Calculated properties

mTASK run on Pb2TiSe2S2 (#42) finished: theoretical smallest direct gap = 2.526 eV
HSE06+D3 run on AsSeBr (P21/m) finished: theoretical smallest direct gap = 1.679 eV
DSH run on Rb2PbSe2O8 (#166) finished: theoretical smallest direct gap = 7.471 eV
PBEsol0 run on SnC (P3m1) finished: theoretical smallest direct gap = 2.293 eV
hybrid DFT (HSE06) run on dilithium peroxide (LiO) (#136), +1.6% uniaxial strain along [100] finished: theoretical smallest direct gap = 5.948 eV, energy relative to the unstrained cell = 0.105 meV/atom, uniaxial stress, positive in tension = 0.223 GPa; vs measured: unstrained LiO (P63/mmc): optical gap 3.0 eV (powder, 295 K, UV/Vis diffuse reflectance)
DD-PBE0 run on CaCl4 (#2) finished: theoretical smallest direct gap = 5.035 eV
M11-L run on Be4CdTe5 (#119), +0.8% uniaxial strain along [001] finished: theoretical smallest direct gap = 2.554 eV
r2SCAN+D3(BJ) run on Swarts reagent (SbF3) (#40) finished: theoretical smallest direct gap = 5.554 eV